Calculated properties

Formula  Symmetry  Case  Functional  Remark  Result  observed
Ba1 O4 Ru1 Sr1(100) surface  I4mm  5.8 Å film  MACE-MPA-0 (machine-learned potential)  -  E_surf 1.0 J m⁻²  -
Ge2 Hf3  P4/mbm  -  DFT-PBEsol  -  V/N 18 Å3/atom  -
C6 Si5 Sn1  P3m1  neutral silicon-on-carbon antisite defect (site 5 of 6), 36-atom cell, from the pure elements  DFT-PBE  -  ΔEf 2.3 eV  -
Ba6 Ge1 O10 Si1  I-42m  -  DFT-PBE  doubtful: it includes the strain energy of another functional's geometry  heat of formation -2.7 eV atom⁻¹  -
Mg1 Te3 Zn2  Imm2  -  DFT-r2SCAN  -  V/N 30 Å3/atom  -
I2 La2 P1  P-3m1  two-dimensional crystal, 3 layers  PBE+D3(BJ)  doubtful  cleavage energy Ecl 0.2 J m⁻²  -
LiTi3S6  P-3m1  V substituting for Ti (site 1 of 2), 1 in 12  PBE+D3(BJ)  -  length of lattice vector a 3.363 Å; lattice parameter c 17.12 Å; average nearest-neighbor distance at the 6-coordinate dopant site 2.406 Å; ΔV/V (per-atom volumes) -0.287 %  -
Ge1 N4 Si2(010) surface  P21/m  7.4 Å film  PBE+D3(BJ)  -  ionisation energy 5.8 eV  -
As1 Sc1 Se2 Te1  R3m  two-dimensional crystal, 1 layer  PBE+D3(BJ)  -  average nearest-neighbor distance ⟨dNN⟩ 2.719 Å; distance between the outermost atomic planes 6.438 Å; length of lattice vector a 3.888 Å  -
As1 Fe1 Li1(100) surface  P4/nmm  7.6 Å film  DFT-PBE  -  E_surf 1.1 J m⁻²  -
S4 Te1 Zn5  I-4m2  iodine-on-sulfur substitution (site 1 of 2), 25% I  DFT-HSE06  -  theoretical largest eigenvalue gap in the neighborhood of the Fermi level 0.868 eV; theoretical highest occupied to lowest unoccupied eigenvalue gap 0.000 eV  -
C2 Hf1 Zr1(10-10) surface  R-3m  5.7 Å film  DFT-PBE  -  work function 3.9 eV  -
Mg1 O2 Zn1  Cmmm  -  DFT-PBE  -  theoretical minimum direct band gap 2.023 eV  Mg1 O2 Zn1 (alloy, P63mc): band gap = 4.5 eV (film)
Nb1 Si2 Ti1  Cmmm  -  PET-OMAD-S (machine-learned potential)  -  frequency of the lowest Γ-point optical mode (negative values denote imaginary frequencies) 17.84 cm-1  -
Ge2 Hf1 O8 Zr1  I-4  -  revTPSS  -  theoretical largest eigenvalue gap in the neighborhood of the Fermi level 4.064 eV; theoretical highest occupied to lowest unoccupied eigenvalue gap 4.064 eV  -
Pd(111) surface  -  6.7 Å film  DFT-PBE  -  work function 5.2 eV  work function = 5.55 eV ((111) face)
Mo1 Te4 V1  P-6m2  -  rev-vdW-DF2  -  length of lattice vector a 3.559 Å; lattice parameter c 13.78 Å  -
Co2 P2 Re1 W1(100) surface  Pmn21  3.8 Å film  DFT-PBE  -  average DOS within approximately ±0.2 eV of the Fermi level 1.105 states/eV per atom  -
Ge1 Sn1 Te2(010) surface  Cm  6.4 Å film  HSE03  -  ionisation energy 4.6 eV  -
Ag1 Cu1 In4(100) surface  I422  6.8 Å film  revPBE  doubtful: it includes the strain energy of another functional's geometry  E_surf 0.4 J m⁻²  -
Co1 Hf1 Ni1 Si2  I-4m2  copper-on-silicon substitution, 1 in 10  DFT-PBEsol  doubtful  total spin magnetic moment of the cell 0.000 μB  -
Nb1 Ni1 O4(001) surface  P2/c  7.5 Å film  DFT-r2SCAN  -  electron affinity χ 6.8 eV  -
Ge5 Se6 Sn1  Pm  neutral vacant germanium site (site 3 of 3), 24-atom cell, from the pure elements  DFT-r2SCAN  -  ΔEf 0.3 eV  -
C3 Mo1 Si2  Imm2  -  SevenNet-l3i5 (machine-learned potential)  without LO-TO splitting  highest optical phonon frequency at Γ 792 cm-1  -